MACE-MPA-0 (machine-learned potential) run on RuNiCuAl3 (space group Amm2) finished: Hill shear modulus = 61.11 GPa, aggregate Young's modulus Y (VRH) = 160.9 GPa, Poisson's ratio ν_H in the Hill approximation = 0.317, polycrystalline longitudinal sound velocity = 5.999 km s⁻¹, polycrystalline transverse sound velocity = 3.108 km s⁻¹, θ_D from the mean sound velocity = 437.1 K
r2SCAN meta-GGA run on Ag2O3 (space group Fdd2, No. 43) finished: Hill shear modulus = 38.76 GPa, aggregate Young's modulus Y (VRH) = 102.5 GPa, Poisson's ratio ν_H in the Hill approximation = 0.322, polycrystalline longitudinal sound velocity = 4.589 km s⁻¹, polycrystalline transverse sound velocity = 2.351 km s⁻¹
PET-OMat-S+D3(BJ) (machine-learned potential) run on Bi2P2Te4I3Br (space group Cm, No. 8) finished: Hill shear modulus = 9.22 GPa, aggregate Young's modulus Y (VRH) = 23.87 GPa, maximum zone-centre vibrational frequency of the computational cell = 276.8 1/cm, mixing enthalpy with respect to Pm BiPTe2I2 and Pm BiPTe2Br2 = 2.811 meV atom⁻¹, Poisson's ratio ν_H in the Hill approximation = 0.294
MACE-MPA-0 (machine-learned potential) run on InPbO3 (space group P-31m, No. 162) finished: Hill shear modulus = 23.51 GPa, aggregate Young's modulus Y (VRH) = 60.72 GPa, elastic stiffness c11 = 120.2 GPa, elastic stiffness c12 = 41.73 GPa, elastic stiffness c13 = 20.87 GPa, elastic stiffness c33 = 61.12 GPa
MACE-MPA-0 (machine-learned potential) run on NbTi3C4 (space group Pmmm, No. 47) finished: Hill shear modulus = 197.8 GPa, aggregate Young's modulus Y (VRH) = 481.4 GPa, Poisson's ratio ν_H in the Hill approximation = 0.217, polycrystalline longitudinal sound velocity = 9.853 km s⁻¹, polycrystalline transverse sound velocity = 5.926 km s⁻¹, θ_D from the mean sound velocity = 891.5 K; vs expt.: Ti0.75Nb0.25C (alloy, Fm-3m): Young's modulus 497 GPa (nanoindentation)
PET-MAD-S 1.6 (machine-learned potential) run on ordered RbBr0.2I0.8 (space group I4/mmm, No. 139) finished: Hill shear modulus = 6.54 GPa, aggregate Young's modulus Y (VRH) = 16.27 GPa, elastic stiffness c11 = 18.88 GPa, elastic stiffness c12 = 10.80 GPa, elastic stiffness c13 = 1.87 GPa, elastic stiffness c33 = 28.13 GPa
PET-MAD-S 1.6 (machine-learned potential) run on In5Al2As5Bi2 (space group R3m, No. 160) finished: Hill shear modulus = 23.97 GPa, aggregate Young's modulus Y (VRH) = 62.27 GPa, elastic stiffness c11 = 86.61 GPa, elastic stiffness c12 = 35.51 GPa, elastic stiffness c13 = 30.46 GPa, elastic stiffness c33 = 98.75 GPa
GGA-PBEsol run on In6PSb5 (space group P3m1, No. 156) finished: Hill shear modulus = 20.70 GPa, aggregate Young's modulus Y (VRH) = 53.78 GPa, elastic stiffness c11 = 73.88 GPa, elastic stiffness c12 = 33.76 GPa, elastic stiffness c13 = 24.28 GPa, elastic stiffness c33 = 89.46 GPa